Simulation summary

Compound & Space group & System & Method & Remark & Computed least direct gap [eV] & observed \\
\hline
chalcocyanite (CuSO$_{4}$) & - & - & optB88-vdW & - & 0.57 & - \\
Na$_{6}$Si$_{3}$OS$_{8}$ & P2$_{1}$/c & - & HSEsol & - & 4.65 & - \\
NaCl-type KI & - & - & revPBE & - & 3.95 & band gap 6.0 eV (rocksalt) \\
rock-salt CaTe & Fm$\bar{3}$m & - & vdW-DF2 & - & 2.71 & - \\
fluorite-type SrCl$_{2}$ & Fm$\bar{3}$m & - & r²SCAN+D3 & - & 5.98 & band gap 7.5 eV (Cl K and L2) \\
Cs$_{2}$ZnSn$_{3}$Se$_{8}$ & P2$_{1}$2$_{1}$2$_{1}$ & on the r2SCAN+rVV10 structure & HSE06 hybrid DFT & it relaxed far from the starting structure & 2.02 & band gap 2.12 eV (orthorhombic) \\
diaspore (AlO(OH)) & Pnma & - & optB88-vdW & - & 5.73 & - \\
PbB$_{4}$O$_{7}$ & Pmn2$_{1}$ & - & r²SCAN+D3 & - & 5.51 & - \\
δ-NaAsSe$_{2}$ & - & on the r2SCAN+rVV10 structure & HLE17 & - & 1.42 & NaAsSe2 (gamma, monoclinic Pc): band gap 1.87 eV (powder, 300 K, diffuse reflectance) \\
zinc-blende GaP & F-43m & - & r²SCAN+rVV10 & - & 2.41 & smallest direct gap 2.88 eV \\
SrB$_{6}$ & Pm$\bar{3}$m & on the r2SCAN structure & HISS & - & 0.60 & band gap 1.0 eV (cubic hexaboride (CaB6 type), 20 K, ARPES) \\
Na2Ti6O13 & C2/m & - & RPBE & - & 2.97 & band gap 3.5 eV (powder) \\
La2ZrS5 & Pnma & - & B3LYP & - & 2.41 & - \\
1T-PtS$_{2}$ & P$\bar{3}$m1 & on the r2SCAN+rVV10 structure & G0W0@HSE06 & - & 1.69 & - \\
2H-SnS$_{2}$ & - & on the r2SCAN+rVV10 structure & B3LYP & it relaxed far from the starting structure & 3.08 & smallest direct gap 2.88 eV (optical measurement) \\
wurtzite-stannite Cu$_{2}$CdSiS$_{4}$ & - & - & revPBE+D3 & - & 1.26 & band gap 2.52 eV (powder, UV/Vis/NIR diffuse reflectance) \\
Na$_{3}$MoO$_{4}$Cl & P4/nmm & - & r²SCAN0 & - & 7.22 & - \\
rhombohedral Bi$_{2}$Te$_{3}$ & R$\bar{3}$m & on the r2SCAN+rVV10 structure & QSGW with the vertex & - & 0.90 & smallest direct gap 0.18 eV \\
AsSeI & P2$_{1}$/c & on the r2SCAN+rVV10 structure & evGW0 & - & 2.42 & - \\
chalcopyrite AgAlSe$_{2}$ & - & on the r2SCAN structure & mBJ & - & 2.40 & band gap 2.55 eV (chalcopyrite) \\
Cs$_{2}$ZnGe$_{3}$S$_{8}$ & P2$_{1}$/c & on the r2SCAN+rVV10 structure & HSE06 hybrid DFT & it relaxed far from the starting structure & 3.27 & - \\
K$_{2}$AgVS$_{4}$ & Fddd & - & B3LYP & - & 2.85 & - \\
antifluorite Be$_{2}$C & - & - & DFT (PBEsol) & - & 4.12 & - \\
half-Heusler YNiSb & - & - & r²SCANh & - & 1.64 & - \\